Calculated properties

At the r²SCAN level, cubic HfCo₃B (Pm3̄m, No. 221) (remark: doubtful; without LO-TO splitting) shows a top optical phonon of 688 cm⁻¹.

According to N12, Cu2ZnSnS2Te2 (Fmm2) (at 8 GPa) (remark: without LO-TO splitting) has a top optical phonon of 339 cm⁻¹.

According to PBEsol, Cu2CdGeSe3Te (Cm) (+0.5% uniaxial strain along [010]) (remark: without LO-TO splitting) has a top optical phonon of 251 cm⁻¹.

At the GFN1-xTB (tight binding) level, orthorhombic In₅As₄Sb (Imm2, No. 44) (remark: without LO-TO splitting) shows a top optical phonon of 231 cm⁻¹.

At the r²SCAN+D3(BJ) level, rhombohedral Mg₃AlGaSe₆ (R3m, No. 160) (remark: without LO-TO splitting) shows a top optical phonon of 372 cm⁻¹.

According to r²SCAN, L12 Pd3Sn (Pm-3m) (remark: without LO-TO splitting) has a top optical phonon of 198 cm⁻¹.

At the r²SCAN+rVV10 level, rhombohedral Pb₂As₂STe₄ (R3m, No. 160) (remark: without LO-TO splitting) shows a top optical phonon of 229 cm⁻¹.

At the PBEsol+SOC level, cubic MgZrAuAg (F4̄3m, No. 216) (remark: without LO-TO splitting) shows a top optical phonon of 242 cm⁻¹.

According to PET-MAD-S 1.6 (machine-learned potential), Nb2W3Mo4 (P-3m1) (+0.5% biaxial strain in the (0001) plane) (remark: without LO-TO splitting) has a top optical phonon of 219 cm⁻¹.

According to PBEsol, BaCa2As2 (P-3m1) (remark: without LO-TO splitting) has a top optical phonon of 205 cm⁻¹.

At the r²SCAN+D3(BJ) level, monoclinic Pb₂Ca₂IBr₇ (Cm, No. 8) (remark: without LO-TO splitting) shows a top optical phonon of 215 cm⁻¹.

According to PBEsol, monoclinic PbN₃Cl (P2₁/m, No. 11) ([001] axis strained by +2.4%, remaining dimensions unchanged) (remark: without LO-TO splitting) has a top optical phonon of 2079 cm⁻¹.

At the PBEsol level, cuprite Cu₂O (+3% (111) biaxial strain) (remark: without LO-TO splitting) shows a top optical phonon of 646 cm⁻¹. As measured, unstrained Cu2O (cuprite, Pn-3m) has a highest zone-centre phonon of 605 cm⁻¹ (single crystal, infrared reflectance with Kramers-Kronig transformation).

According to HSE06, rhombohedral InScO₂ (R3̄m, No. 166) (remark: without LO-TO splitting) has a top optical phonon of 608 cm⁻¹.

According to HSE06, cubic SrAlF₆ (Fm3̄m, No. 225) (remark: without LO-TO splitting) has a top optical phonon of 580 cm⁻¹.

According to r²SCAN, trigonal CaMg₂Bi₂ (P3̄m1, No. 164) (under 2 GPa) (remark: without LO-TO splitting) has a top optical phonon of 251 cm⁻¹.